compound  symmetry  system  theory  remark  result  measured
B1 CaSe  -  -3% biaxial strain in the (001) plane  PBEsol  -  density 4.120 g/cm3; average distance from each atom to its closest neighbor 2.846 Å; shortest Se nearest-neighbour distance 2.846 Å; maximum first-shell bond length around selenium 2.962 Å; relative change in the (001) interplanar spacing 0.979 %  unstrained CaSe (Fm-3m): density = 3.82 g/cm³
ZnSiN2  #160  +1.5% biaxial strain in the (0001) plane  SevenNet-l3i5+D3(BJ) (machine-learned potential)  -  volume 10.7 A^3/atom  -
TiSi3C4  #115  -2% biaxial strain in the (001) plane  PBEsol  -  relative change in the (001) interplanar spacing 1.564 %  -
β-cristobalite SiO2  I-42d  -  PBEsol  -  E_form -2.88 eV/atom  SiO2 (phase not stated): formation enthalpy = -217.7 kcal/mol (298 K, crystalline)
InAlN2  #166  -  PW91  -  volume 10.7 A^3/atom  -
TiCuAl  #107  -  PBE  -  volume 14.7 A^3/atom  -
ZnHg3S4  #215  -  PBE  -  volume 25.1 A^3/atom  -
B2 MgPd  -  +2% biaxial strain in the (001) plane  MS2  doubtful  mean magnitude of the group velocity on the Fermi surface 7.379 10⁵ m/s; total energy per atom referenced to zero strain -6.490 meV per atom  -
cubic BAs  #216  at 10 GPa  HSE06  -  calculated bandgap 1.79 eV  BAs (cubic, F-43m) at ambient pressure: band gap = 1.81 eV
wurtzite ZnO  -  +2.25% uniaxial strain along [0001]  PBEsol  -  polycrystalline transverse sound velocity 2.679 km s⁻¹; Debye temperature from elastic wave velocities 394.1 K  unstrained ZnO (P63mc): transverse speed of sound = 3 km/s; unstrained ZnO (zincite, P63mc): Debye temperature = 410 K (polycrystal, 298 K, from elastic constants, 99% dense)
Cd3HgS4  #115  -  PBEsol  -  cell length a 4.139 Å; lattice constant c 11.67 Å; density 5.535 g/cm3; average distance from each atom to its closest neighbor 2.529 Å  -
Au  #225  -  PBEsol  -  volume 17.0 A^3/atom  volume = 16.96 Å³/atom (diffraction)